Simulation summary

SnReTe₄ (tin rhenium telluride) (space group P3m1) by DFT (PBE) (remark: doubtful: it includes the strain energy of another functional's geometry) → heat of formation 0.21 eV per atom
ordered W₀.₅Mo₀.₅S₂ (space group P-6m2), -2% biaxial strain parallel to (0001) by DFT (LDA) → mean atomic volume 16.5 A^3/atom
cubic perovskite rubidium magnesium fluoride (space group Pm-3m) by WC → mean atomic volume 13.5 A^3/atom
ZnSnO₂ (zinc tin oxide) (space group Pm) by MACE-MPA-0 (machine-learned potential) → mean atomic volume 15.0 A^3/atom
Nb₃TiC₂N₂ (space group R3m) by DFT (PBEsol) → mean atomic volume 10.5 A^3/atom
ordered K₀.₅Na₀.₅Pt₂Se₁.₅S₁.₅ (space group Cm) by HSE06@PBE → theoretical band gap E_g 1.74 eV
Cr₄CN₃ (space group Cmmm) by DFT (PBE) → net magnetic moment μ 0.82 μB/atom
Bi2TeSe (space group P3m1), -4.5% uniaxial strain along [1-100], other dimensions held by PET-MAD-S 1.6+D3(BJ) (machine-learned potential) → E_strained − E_unstrained 14.61 meV/atom, uniaxial normal stress (compression negative) -3.374 GPa
CuAu-ordered Ga₀.₅In₀.₅Sb, under an applied pressure of 1.5 GPa by r2SCAN+rVV10 → lowest optical-branch frequency at the BZ center (negative for an imaginary mode) 40.61 cm-1
GaAlO₃ (gallium aluminum oxide) (space group R3c), +1.6% uniaxial deformation along [0001] by DFT (PBEsol) → unit-cell parameter a 4.875 Å, unit-cell edge length c 13.41 Å, crystal density 5.223 g cm⁻³, average distance from each atom to its closest neighbor 1.889 Å, shortest Al–neighbor distance in the first coordination shell 1.882 Å, first-shell Al bond distance (max.) 1.977 Å
ordered SnGe₀.₅Si₁.₅N₄ (space group Pm), -3% biaxial strain parallel to (010) by DFT (PBE) → electron effective mass m* 0.33 m₀
titanium dioxide(B) by GFN1-xTB (tight binding) → G_Hill 66.52 GPa, Young's modulus (Voigt–Reuss–Hill average) 172.6 GPa; vs measured: TiO2 (rutile, P42/mnm): shear modulus = 108.1 GPa, Young's modulus = 290 GPa
cubic barium stannate (space group Pm-3m), +1% uniaxial deformation along [111] by PBE+SOC → theoretical band gap E_g 0.77 eV; vs measured: unstrained BaSnO3 (perovskite, Pm-3m): band gap = 3.1 eV
Mg4MnO5 (space group I4/mmm), -1% biaxial strain in the (001) plane by MACE-MPA-0 (machine-learned potential) → mean atomic volume 10.0 A^3/atom
titanium disilicide (space group Immm) by DFT (r2SCAN) → D(E) averaged from about 0.2 eV below to about 0.2 eV above E_F 0.412 states/eV per atom, average v_F 6.540 10⁵ m/s
ScSn₃Si₄ (scandium tin silicide) (space group Pm-3m) by DFT (PBE) → crystal density 4.776 g cm⁻³, average distance from each atom to its closest neighbor 2.815 Å, unit-cell parameter a 5.630 Å, average distance from the Si site to its 6 nearest neighbors 2.815 Å
Co-Al compound CoAl₇ (space group Pmmm), +1.5% biaxial strain parallel to (001) by MEAM (force field) → mean atomic volume 15.5 A^3/atom
zinc phosphide (space group Pn-3m), under an applied pressure of 12 GPa by DFT (PBE) → mean atomic volume 16.4 A^3/atom; vs measured: Zn3P2 (P42/nmc) at ambient pressure: volume = 18.59 Å³/atom (diffraction)
AlB2-type HfB2 (space group P6/mmm) by DFT (r2SCAN) → crystal density 11.24 g cm⁻³, average distance from each atom to its closest neighbor 2.042 Å, unit-cell parameter a 3.133 Å, unit-cell edge length c 3.478 Å, average distance from the Hf site to its 12 nearest neighbors 2.509 Å; vs measured: density = 11.19 g/cm³, a = 3.141 Å (hexagonal)
δ′-NbN (space group P63/mmc), +2% biaxial strain in the (0001) plane by PET-OMat-S (machine-learned potential) → mean atomic volume 11.2 A^3/atom; vs measured: unstrained NbN (P63/mmc): volume = 10.55 Å³/atom (diffraction)
Rb5Cl3Br2 (space group Immm) by DFT (PBEsol) → electron effective mass m* 0.39 m₀
SbTiNbO6 (space group P-1), -1% biaxial strain in the (001) plane by DFT (r2SCAN) (remark: doubtful) → electron effective mass m* 2.39 m₀
beta-cobalt by DFT (PBEsol) (remark: doubtful) → elastic modulus C12 190.3 GPa; vs measured: C12 = 160 GPa (298 K)
Fe-Co-Ni compound Fe₂CoNi (space group R-3m) by DFT (r2SCAN) (remark: doubtful: it includes the strain energy of another functional's geometry) → heat of formation 0.03 eV per atom
2H-tin disulfide (space group P-3m1), -1% biaxial strain parallel to (0001) by MACE-MPA-0+D3(BJ) (machine-learned potential) (remark: without LO-TO splitting) → highest Γ-point phonon frequency 327 cm-1; vs measured: unstrained SnS2 (P-3m1): highest zone-centre phonon = 339 cm⁻¹ (single crystal, room-temperature far-infrared reflectivity)
ordered Na₁.₅Li₀.₅ZnS₂ (space group Imm2), +2.4% uniaxial deformation along [100] by DFT (r2SCAN) (remark: doubtful) → hole effective mass (harmonic mean over directions) 0.699 m₀
chalcopyrite copper indium diselenide, +3% biaxial strain parallel to (001) by DFT (PBEsol) → theoretical band gap E_g 0.00 eV; vs measured: unstrained CuInSe2 (chalcopyrite, I-42d): band gap = 1.04 eV
RbAu₃Se₂ (rubidium gold selenide) (space group P-3m1), +2.4% biaxial strain parallel to (0001) by revPBE → mean atomic volume 33.7 A^3/atom; vs measured: unstrained RbAu3Se2 (P-3m1): volume = 28.17 Å³/atom (diffraction)
Sc₃In₂AlN₆ (scandium indium aluminum nitride) (space group C2/m), +3% biaxial strain parallel to (001) by DFT (PBE) → hole effective mass (harmonic mean over directions) 0.600 m₀, E_strained − E_unstrained 24.30 meV/atom, half-trace of the in-plane stress tensor (compression negative) 10.94 GPa
strontium stannate (space group P4/mbm) by MACE-MPA-0 (machine-learned potential) → mean atomic volume 13.7 A^3/atom; vs measured: SrSnO3 (Pnma): volume = 13.13 Å³/atom (diffraction)
WTi₂VO₈ (tungsten titanium vanadium oxide) (space group C222), +1.2% uniaxial deformation along [010] by DFT (PBE) → net magnetic moment μ 0.22 μB/atom
Ca (space group Fm-3m), at 8 GPa by PBEsol+D3(BJ) → bulk elastic modulus 43 GPa; vs measured: Ca (fcc, Fm-3m) at ambient pressure: bulk modulus = 17.2 GPa (298 K, annealed)